First-principles data

| compound | space group | system | functional | result | expt. |
|---|---|---|---|---|---|
| Ge3C | P3m1 | - | GFN1-xTB (tight binding) | bulk elastic modulus 95 GPa | - |
| GePtO4 | Cmmm, orthorhombic | - | PBEsol | average volume per atom 10.2 Å³/atom | - |
| Sc2HfInC | P4/mmm | +1.5% uniaxial strain along [110] | r²SCAN | DOS within ~0.2 eV of E_F 0.395 states/eV per atom; strain energy 2.682 meV atom⁻¹; σ (uniaxial, tension positive) 3.054 GPa | - |
| Pt2Se3Te | P3m1, trigonal | - | HISS | calculated bandgap energy 0.00 eV | - |
| Cs2RbKCl2F2 | P2/m | - | r²SCAN | calculated bandgap energy 5.37 eV | - |
| Mg2PbSnS4 | P2/m, monoclinic | - | PBEsol | Debye characteristic temperature from elastic data 320.4 K | - |
| Sb2S2Se | R-3m, rhombohedral | - | HSE06+D3 | calculated minimum direct energy gap 1.025 eV | Sb2S2Se (alloy, Pnma): band gap = 1.42 eV (film, optical transmission) |
| Cu2MgSiSe2Te2 | C2, monoclinic | - | PET-MAD-S 1.6 (machine-learned potential) | polycrystalline shear modulus in the Voigt-Reuss-Hill approximation 22.61 GPa; Hill Young's modulus E_H 59.91 GPa; Poisson's ratio (Voigt–Reuss–Hill average) 0.325; polycrystalline longitudinal sound velocity 4.185 km/s; aggregate shear-wave velocity V_S 2.132 km/s; Debye characteristic temperature from elastic data 244.2 K | - |